Compound, Symmetry, System, Theory, Remark, Result, lab value
ScBi3S6, R-3, "P substitutional on S (site 2 of 2), sublattice concentration 1/24", DD-RSH-CAM, -, calculated widest gap near the Fermi level 1.186 eV; calculated gap between filled and empty levels 1.089 eV; net spin moment of the cell 1 μB; largest spin moment on one atom 0.452 μB, -
SrS2, C2/c, "N substituting for S, 1 in 16", DFT (PBEsol), -, calculated widest gap near the Fermi level 0.340 eV; calculated gap between filled and empty levels 0.340 eV, "SrS2 (C2/c): band gap 2.47 eV (nanostructure, diffuse reflectance)"
double perovskite MgLa2GeO6, -, -, hybrid DFT (HSE06), -, calculated widest gap near the Fermi level 5.995 eV; calculated gap between filled and empty levels 5.995 eV, -
ScCrO3, Pnma, "neutral Sc vacancy, 40-atom cell", RS-DDH, not the ground state, calculated widest gap near the Fermi level 1.850 eV; calculated gap between filled and empty levels 0.484 eV; net spin moment of the cell 21 μB; largest spin moment on one atom 2.446 μB, -